crystal & space group & method & shear modulus [GPa] & Young's modulus [GPa] & Poisson ratio & density [g/cm³] & hydrostatic bulk modulus [GPa] & universal anisotropy index & experiment \\
\hline
FeLaGeSi & P2_1/m, no. 11 & r2SCAN & 56.2 & 139 & 0.24 & 6.43 & 87.5 & 0.42 & - \\
BiAuLa & R-3m, no. 166 & r²SCAN+rVV10 & 22.0 & 59.5 & 0.35 & 10.4 & 66.7 & 0.68 & - \\
GaRuSc & Imma, no. 74 & r2SCAN & 61.2 & 161 & 0.32 & 7.29 & 145 & 0.66 & - \\
CaAuScSe3 & P21/m & r2SCAN & 23.7 & 62.3 & 0.31 & 6.30 & 54.9 & 1.5 & - \\
NbAg7S6 & Pc, no. 7 & r2SCAN & 10.6 & 28.4 & 0.33 & 5.80 & 28.1 & 0.53 & - \\
AgCuPd2 & P4/mmm, no. 123 & r2SCAN & 39.7 & 110 & 0.38 & 10.9 & 153 & 4.5 & - \\
In4Mo & Im-3m, no. 229 & r2SCAN & 52.7 & 129 & 0.22 & 7.18 & 77.7 & 0.10 & - \\
BS & R3m & r²SCAN+rVV10 & 47.8 & 114 & 0.19 & 2.59 & 32.1 & 16 & BS (rhombohedral r-BS, R-3m): bulk modulus = 42.2 GPa (powder, 300 K, synchrotron X-ray diffraction in diamond anvil cell) \\
ZnNi2Sc2 & C2/c, no. 15 & r2SCAN & 33.2 & 90.5 & 0.36 & 5.77 & 111 & 0.48 & - \\
PrSi & Pnma & r2SCAN & 53.8 & 132 & 0.22 & 5.66 & 79.4 & 0.17 & density = 5.84 g/cm³ (FeB type, X-ray density) \\
Ba4As2O & P2_1/m, no. 11 & r²SCAN+rVV10 & 13.7 & 35.1 & 0.28 & 4.97 & 24.5 & 3.0 & - \\
In3AuO6 & P-1, no. 2 & r2SCAN & 62.0 & 166 & 0.34 & 8.56 & 166 & 1.2 & - \\
RuMn2V3 & P4/mmm, no. 123 & r2SCAN & 93.8 & 222 & 0.18 & 7.53 & 117 & 0.02 & - \\
Al4Ir5Sc & P4/mmm, no. 123 & r2SCAN & 112 & 288 & 0.29 & 13.1 & 227 & 0.42 & - \\
C5H5AgN2O2 & P21/c & r²SCAN+rVV10 & 11.4 & 30.4 & 0.33 & 2.74 & 22.1 & 3.7 & - \\
VMnBiO5 & P-1, no. 2 & r²SCAN+U & 30.1 & 76.1 & 0.26 & 5.80 & 50.6 & 2.2 & - \\